Computed values

CaZrN2 [#166], at 8 GPa
functional: r²SCAN
remark: without LO-TO splitting
maximum zone-center phonon frequency (no LO-TO splitting): 643 1/cm

RbKPdBr4 [#47]
functional: PET-MAD-S 1.6 (machine-learned potential)
minimum optical phonon frequency ω_min at the Γ point (imaginary modes negative): 52.26 1/cm

Ga2AlB2Sb5 [#160]
functional: HSE06
E_form: 0.1 eV atom⁻¹

K2NaPO4 [#82], cell parameters taken from K2NaSbO4
functional: HSE06+BSE
ground-state direct-exciton binding energy: 1.248 eV
n_BSE(589 nm): 1.627

MgNi2In [#194]
functional: LDA
remark: doubtful
density of states within about 0.2 eV of the Fermi energy: 0.604 states/eV per atom

LaFe2Ga2 [#139]
functional: optPBE-vdW
density of states within about 0.2 eV of the Fermi energy: 0.695 states/eV per atom
spin polarisation near the Fermi level: -10.62 %
maximum site-projected spin moment: 1.997 μB

RbK2F3 [Immm]
functional: PET-MAD-S 1.6 (machine-learned potential)
polycrystalline shear modulus in the Voigt-Reuss-Hill approximation: 10.65 GPa
Hill-averaged Young's modulus: 28.30 GPa
Hill-averaged Poisson ratio: 0.328
polycrystalline P-wave velocity: 3.782 km s⁻¹
isotropic aggregate VS: 1.912 km s⁻¹
θD from elastic constants: 231.4 K

NbW2TiC4 [Cmm2]
functional: PBEsol
E_form: -0.2 eV atom⁻¹

Be4IrGa [F-43m]
functional: r²SCAN
computed band gap Eg: 0.4 eV

Mo3W [Pm-3n]
functional: HSEsol+SOC
volume: 16 Å^3/atom

CaPbSe2 [R-3m]
functional: PBEsol
elastic constant C13: 39.98 GPa
elastic constant C33: 83.45 GPa
elastic constant C44: 43.68 GPa
Hill-averaged Poisson ratio: 0.260
polycrystalline P-wave velocity: 3.868 km s⁻¹
isotropic aggregate VS: 2.203 km s⁻¹

Nb2Ru3Al [#65]
functional: SevenNet-l3i5 (machine-learned potential)
remark: doubtful: it relaxed to a cell whose proportions differ from the given one's by over 8%
bulk modulus K: 238 GPa

Pd2PtAl [#123]
functional: r²SCAN+SOC
computed band gap Eg: 0.0 eV

Ti2CN [#36]
functional: PBEsol
volume: 10 Å^3/atom

Ru4Zn2GaGe [#123]
functional: r²SCAN
lattice parameter along the a axis: 4.229 Å
lattice parameter c: 5.986 Å
mass per unit volume: 10.51 g/cm^3
mean NN distance: 2.583 Å

L12-ordered Fe3Pt
functional: EAM (force field)
volume: 12 Å^3/atom
experiment: volume 14.49 Å³/atom (diffraction)

Ta2Nb7 [#12], biaxially strained by -1% in the (100) plane
functional: PET-MAD-S 1.6 (machine-learned potential)
remark: without LO-TO splitting
maximum zone-center phonon frequency (no LO-TO splitting): 175 1/cm

Mg2CdZnSe4 [#115], biaxially strained by -2% in the (110) plane
functional: HSE06
computed lowest direct band-gap energy E_dir: 2.662 eV

CaCdO2 [R-3m]
functional: PBEsol
remark: without LO-TO splitting
maximum zone-center phonon frequency (no LO-TO splitting): 453 1/cm

H4SnNCl3 [R3], at 4.5 GPa
functional: mTASK
computed lowest direct band-gap energy E_dir: 1.752 eV

MnPbO3 [R-3]
functional: SCAN
computed lowest direct band-gap energy E_dir: 2.484 eV

SnSiO4 [#82], biaxially strained by +1.5% in the (001) plane
functional: GLLB-SC
computed lowest direct band-gap energy E_dir: 6.832 eV

Sn3ZnO4 [#6]
functional: PBEsol
E_form: -1.2 eV atom⁻¹

MoTa2W3 [#123]
functional: PET-MAD-S 1.6 (machine-learned potential)
elastic constant C44: 81.31 GPa
Hill-averaged Poisson ratio: 0.323
polycrystalline P-wave velocity: 4.210 km s⁻¹
isotropic aggregate VS: 2.152 km s⁻¹
θD from elastic constants: 282.1 K